We ran PET-OMAD-S (machine-learned potential) on Ba3Zr2S4Te3 (space group I4mm) (remark: without LO-TO splitting) and found that its top optical phonon is 418 cm-1. We ran DFT (PBE) on Cu2SiP2 (space group Pmmm) (at 10 GPa) and found that its density of states within about 0.2 eV of the Fermi level is 0.397 states/eV per atom. We ran DFT-LDA on P2S5 (space group Fdd2) and found that its mean electron mass is 0.63 m_e. We ran DFT (PBEsol) on hexagonal ReB2 and found that its volume is 9.0 Å³/atom. In experiments on it, the volume is 9.08 Å³/atom (diffraction).